First-principles data

| formula | space group | case | method | remark | result | expt. |
|---|---|---|---|---|---|---|
| TiKF₂BrCl | I4/mmm | - | SevenNet-0 (machine-learned potential) | - | volume 22.7 Å3/atom | - |
| Pt₂GeSi | Fm3̄m | - | WC | - | DOS near E_F (about ±0.2 eV) 0.387 states/eV per atom; average Fermi velocity 8.795 10⁵ m/s | - |
| AlPt₂Y | P6₃/mmc | - | PET-OMat-S (machine-learned potential) | - | C44 49.14 GPa; Poisson's ratio ν_H in the Hill approximation 0.326; aggregate compressional wave velocity V_P 4.155 km/s; shear sound speed (polycrystalline) 2.114 km/s; θ_D^el 264.5 K | - |
| CuAuBa₂P₂ | P6̄m2 | - | DFT-r2SCAN | doubtful | phonon-induced electrical resistivity parallel to the basal plane at room temperature 65.06 μΩ·cm; phonon resistivity ρ_ph parallel to c at room temperature 187.2 μΩ·cm; total EPC strength λ 0.192; electronic MFP λ_e (T = 300 K) 11.26 nm | - |
| PbB2HfS6 | R-3 | - | DFT-PBEsol | - | θ_D^el 264.0 K | - |
| InTi₂ | Cmcm | -1.5% isotropic strain within the (001) plane | DFT-r2SCAN | - | volume 18.0 Å3/atom | - |
| W₂MoTa | P2/m | - | SG4 | - | DOS near E_F (about ±0.2 eV) 0.373 states/eV per atom; average Fermi velocity 7.551 10⁵ m/s | - |
| Sr₃OS₂ | P3̄m1 | - | DFT (LDA) | - | bulk modulus B 67 GPa | - |
| Mg4CuZn | I422 | - | DFT-r2SCAN | - | formation energy -0.09 eV/atom | - |
| LiTaOsSn | F-43m | - | MS0 | - | formation energy -0.34 eV/atom | - |
| rock-salt MgSe | Fm-3m | +1.2% uniaxial strain along [001] | DFT-PBEsol | - | static ε_r 17.9 | - |
| AlNa₃P₂ | Ibam | - | r²SCAN+SOC | - | volume 22.3 Å3/atom | volume = 22.63 Å³/atom (diffraction) |
| BiBa₂SbO₆ | R3̄ | - | DFT-PBEsol | - | lowest optical phonon frequency at Γ (imaginary shown as negative) 19.51 cm⁻¹ | - |
| MgSr₄Se₅ | R3̄m | - | DFT-PBEsol | - | θ_D^el 269.5 K | - |
| In₄Pd₃Ir | P4/mmm | - | r²SCAN+SOC | - | formation energy -0.45 eV/atom | - |
| argutite (GeO₂) | - | - | DFT-HSE06 | - | unit-cell parameter a 4.409 Å; cell length c 2.862 Å; ρ 6.247 g/cm3; average nearest-neighbour interatomic distance 1.872 Å; shortest center-to-vertex distance in the O coordination polyhedron 1.872 Å; longest O–neighbour distance in the first coordination sphere 1.910 Å | a = 4.396 Å (298 K, X-ray powder diffraction), density = 6.239 g/cm³ (α, tetragonal, 293 K) |
| Sn2PtSeS5 | Cm | - | DD-RSH-CAM | - | calculated bandgap 2.29 eV | - |
| Au2Bi2O2SSe | P4mm | - | vdW-DF2 | without LO-TO splitting | highest Γ-point phonon frequency 374 cm⁻¹ | - |
| MnC₂N₂SeS | Cm | - | DFT-HSE06 | not the ground state | total magnetic moment per atom 0.71 μB/atom | - |
| NbPt2S3Se3 | Cm | - | HSE06+D3(BJ) | - | DOS near E_F (about ±0.2 eV) 0.208 states/eV per atom | - |
| Cs2KRhH6 | Fm-3m | - | r²SCAN+rVV10 | - | volume 16.8 Å3/atom | - |
| AlGa₂InP₄ | P4̄m2 | (001) plane strained biaxially by +1%, remaining dimensions unchanged | DFT-r2SCAN | - | strain energy E_s 2.435 meV/atom; mean biaxial stress (tension positive) 1.828 GPa | - |
| Sr2Mg2Zn2Si3Ge | C2 | - | DFT-r2SCAN | - | ρ 4.065 g/cm3; average nearest-neighbour interatomic distance 2.696 Å; unit-cell parameter a 6.219 Å; lattice parameter b 10.81 Å; cell length c 6.215 Å; conventional unit cell angle β 90.38 deg | - |
| Mg2CdZn2O5 | Imm2 | - | PET-OMat-S (machine-learned potential) | - | volume 13.2 Å3/atom | - |